Crystal	Symmetry	System	experiment	Theory	Remark	Result
tsumoite (BiTe)	-	+1.2% biaxial strain in the (0001) plane	unstrained BiTe (P-3m1): volume 33.94 Å³/atom (diffraction)	PBE+D3(BJ)	-	volume 34 Å³ per atom
Hf₂TiGeO₈	Cm	-	-	r²SCAN	-	lattice constant a 12.54 Å; lattice constant b 3.847 Å; lattice constant c 6.729 Å; density 6.478 g/cm³; mean distance to the nearest neighbour 1.895 Å; β of the conventional cell 107.0 °
TiSiO4	Cmmm	-	Ti0.5Si0.5O2 (alloy): static permittivity 23 (sol-gel film calcined at 600 C, 0.5 kHz to 13 MHz, approximate)	PBEsol	doubtful	static permittivity 103
Pb2ZrTiO6	Amm2	-2% uniaxial strain along [100]	-	vdW-DF-C09	-	calculated smallest direct gap 2.212 eV